PBEsol predicts that CdBiO2Br [#11] has a unit-cell parameter a of 6.364 Å, a cell parameter along the b axis of 4.183 Å, a unit-cell parameter c of 7.581 Å, a theoretical density of 7.231 g/cm³, an average distance from each atom to its closest neighbor of 2.278 Å and a ∠(a, c) of the conventional cell of 99.54 deg.

r²SCAN gives a Mg dopant on a Hg site in PtHg4 [#229] (doped with 5% magnesium) a unit-cell parameter a of 6.294 Å, a ⟨d⟩ from the doped site to its 2 NNs of 2.643 Å and a relative change in volume per atom of -0.561 %.

PBE+D3(BJ) predicts that Mo3S5Se [#8] has a unit-cell parameter a of 12.25 Å, a cell parameter along the b axis of 3.174 Å, a unit-cell parameter c of 9.514 Å, a theoretical density of 5.528 g/cm³, an average distance from each atom to its closest neighbor of 2.410 Å and a ∠(a, c) of the conventional cell of 121.1 deg.

r²SCAN predicts that a Pb dopant on an Al site (4-fold site) in CsAl3 [#22] (1 of 18 replaced) has a unit-cell parameter a of 9.258 Å, a cell parameter along the b axis of 9.307 Å, a unit-cell parameter c of 15.89 Å, a ⟨d⟩ from the doped site to its 4 NNs of 2.808 Å and a relative change in volume per atom of 1.854 %.

PBEsol predicts that an O dopant on a P site in ordered NaMnP0.5As0.5 [#99] (1 of 4 replaced) has a unit-cell parameter a of 3.695 Å, a unit-cell parameter c of 7.484 Å, a ⟨d⟩ from the doped site to its 4 NNs of 1.957 Å and a relative change in volume per atom of 1.136 %.

r²SCAN predicts that an Ag dopant on a Hg site (next to 3 Se and 1 Te) in ordered HgSe0.5Te0.5 [#160] (1 of 14 replaced) has a unit-cell parameter a of 4.488 Å, a unit-cell parameter c of 22.14 Å, a ⟨d⟩ from the doped site to its 4 NNs of 2.691 Å and a relative change in volume per atom of -1.244 %.

PBEsol predicts that a Co dopant on a Cr site in InCrO3 [#161] (1 of 8 replaced) has a unit-cell parameter a of 5.247 Å, a unit-cell parameter c of 13.55 Å, a ⟨d⟩ from the doped site to its 6 NNs of 1.960 Å and a relative change in volume per atom of -0.986 %.

r²SCAN+D3(BJ) gives ThTe3 (thorium tritelluride) [#11] a unit-cell parameter a of 6.238 Å, a cell parameter along the b axis of 4.415 Å, a unit-cell parameter c of 10.50 Å, a theoretical density of 7.125 g/cm³, an average distance from each atom to its closest neighbor of 2.973 Å and a ∠(a, c) of the conventional cell of 97.75 deg. Experiment gives it a = 6.173, b = 4.362, c = 10.416 Å (single crystal, 100 K, single-crystal X-ray diffraction, on the paper's own axes) and a density of 7.44 g/cm³ (monoclinic, X-ray).

LDA gives Zn substituting for Al in Sc2AlN3 [P21/m] (1 in 4) a unit-cell parameter a of 4.376 Å, a cell parameter along the b axis of 4.359 Å, a unit-cell parameter c of 6.779 Å, a ⟨d⟩ from the doped site to its 6 NNs of 2.240 Å and a relative change in volume per atom of 1.095 %.

PBE gives ordered Zr0.5Ti0.5Si [#31] a unit-cell parameter a of 3.726 Å, a cell parameter along the b axis of 6.771 Å, a unit-cell parameter c of 5.182 Å, a theoretical density of 4.959 g/cm³, an average distance from each atom to its closest neighbor of 2.545 Å and a minimum atomic pair distance r_min of 2.443 Å.

LDA gives Ba2AgAuBi2 [P-6m2] a unit-cell parameter a of 4.852 Å.

PBE gives a C dopant on a N site in Cu2NF [#115] (doped with 25% carbon) a unit-cell parameter a of 2.902 Å, a unit-cell parameter c of 5.681 Å, a ⟨d⟩ from the doped site to its 4 NNs of 1.889 Å and a relative change in volume per atom of -0.986 %.